We ran PBE on TaRuBa<sub>2</sub>O<sub>6</sub> in Fm-3m and found that its N(E) within ~0.2 eV of E<sub>F</sub> is 0.345 states/eV per atom, its spin polarization near the Fermi level is -82.79 % and its largest local spin magnetic moment μ<sub>spin</sub> is 0.737 μ_B.
When YCa in Pm-3m (-1% uniaxial strain along [110]) is calculated with PBEsol, the N(E) within ~0.2 eV of E<sub>F</sub> is 1.691 states/eV per atom and the mean Fermi speed is 2.314 10⁵ m/s.
When TaZrSi<sub>2</sub> in P2<sub>1</sub>/m is calculated with PBEsol, the N(E) within ~0.2 eV of E<sub>F</sub> is 0.459 states/eV per atom.
We ran PBEsol on TaYO<sub>4</sub> in I-4m2 and found that its calculated lowest direct bandgap is 3.018 eV. Measurements on TaYO4 (C2/c) find an optical gap of 5.0 eV (single crystal, absorption edge from Tauc plots of polarized transmittance).
When ZrAl<sub>2</sub>SrO<sub>6</sub> in I-42m (at 5 GPa) is calculated with PBEsol, the volume strain ε<sub>V</sub> is -2.403 %.
When Pd3Ni5 in Pm (+1.2% biaxial strain in the (001) plane) is calculated with PBEsol, the largest Pd–ligand distance in the first coordination shell is 2.764 Å and the ε<sub>⊥</sub> (normal to the (001) plane) is -1.133 %.
When InB2As2P in P3m1 is calculated with PBEsol, the heat of formation is 0.02 eV per atom.
When InAl<sub>3</sub>N<sub>4</sub> in Cm (+1.5% uniaxial strain along [010]) is calculated with r²SCAN, the strain energy per atom is 2.179 meV atom⁻¹ and the applied uniaxial stress (σ > 0 for tension) is 4.119 GPa.
We ran PBEsol on NbAlO<sub>4</sub> in Pnc2 (-2.25% biaxial strain in the (100) plane, other dimensions held) and found that its calculated band-gap energy is 3.16 eV.
When AlInZn<sub>2</sub>O<sub>5</sub> in P6<sub>3</sub>/mmc (-1% biaxial strain in the (0001) plane) is calculated with r²SCAN, the V/N is 11.2 A^3/atom.
When a sheet of SnNb2S6 is calculated with PBE, the E<sub>vac</sub> − E<sub>F</sub> is 5.49 eV.
We ran PBEsol on In<sub>2</sub>Te<sub>5</sub> in I4/m (+0.75% uniaxial strain along [001]) (remark: doubtful) and found that its ε(0) is 24.5.
We ran rSCAN on MgCdIn4O8 in F-43m (on the lattice of MgCdGa4O8) and found that its electron effective mass is 0.28 m_e.
When In<sub>2</sub>SbBi in P4mm (+2.25% biaxial strain in the (001) plane) is calculated with PBE+D3(BJ), the strain energy per atom is 5.792 meV atom⁻¹ and the average in-plane normal stress (+ tensile, − compressive) is 1.477 GPa.
When Zn<sub>4</sub>Cd<sub>2</sub>PbSnTe<sub>8</sub> in Pm is calculated with PET-MAD-S 1.6 (machine-learned potential), the V/N is 32.8 A^3/atom.
We ran SevenNet-l3i5 (machine-learned potential) on NiCo<sub>2</sub>RuSi<sub>8</sub> in P2/m (-3.6% biaxial strain in the (100) plane) and found that its strain energy per atom is 14.25 meV atom⁻¹ and its average in-plane normal stress (+ tensile, − compressive) is -4.120 GPa.
When SeO<sub>2</sub> in P4<sub>3</sub>2<sub>1</sub>2 is calculated with PET-OMAD-S (machine-learned potential), the V/N is 14.2 A^3/atom. When SeO2 (P42/mbc) is measured, the volume is 14.75 Å³/atom (286 K, diffraction).
We ran r²SCAN on In<sub>2</sub>NSb in P-4m2 (remark: doubtful) and found that its N(E) within ~0.2 eV of E<sub>F</sub> is 0.394 states/eV per atom.
When BAlP<sub>2</sub> in P-4m2 is calculated with PBE, the Hill-averaged shear modulus G<sub>H</sub> is 75.71 GPa, the E<sub>VRH</sub> is 184.7 GPa, the c<sub>11</sub> is 216.3 GPa, the c<sub>12</sub> is 29.12 GPa and the c<sub>13</sub> is 68.54 GPa.
When MnCoPtNi5 in Pmmm is calculated with PBE, the heat of formation is -0.07 eV per atom.
We ran r²SCAN on VTi<sub>2</sub>Hf<sub>2</sub>N<sub>5</sub> in I4/mmm (at 16 GPa) and found that its N(E) within ~0.2 eV of E<sub>F</sub> is 0.433 states/eV per atom.
We ran PBEsol on CoFe<sub>4</sub> in R-3m (-2.4% biaxial strain in the (0001) plane) (remark: doubtful) and found that its N(E) within ~0.2 eV of E<sub>F</sub> is 1.559 states/eV per atom, its strain energy per atom is 28.36 meV atom⁻¹ and its average in-plane normal stress (+ tensile, − compressive) is -20.21 GPa.
When SnBi<sub>2</sub>MnO<sub>6</sub> in Cm is calculated with r²SCAN (remark: doubtful: it includes the strain energy of another functional's geometry), the heat of formation is -1.49 eV per atom.
We ran r2SCAN+rVV10 on LiH<sub>4</sub>CoO<sub>4</sub> in P-1 (remark: doubtful: it includes the strain energy of another functional's geometry) and found that its heat of formation is -1.34 eV per atom.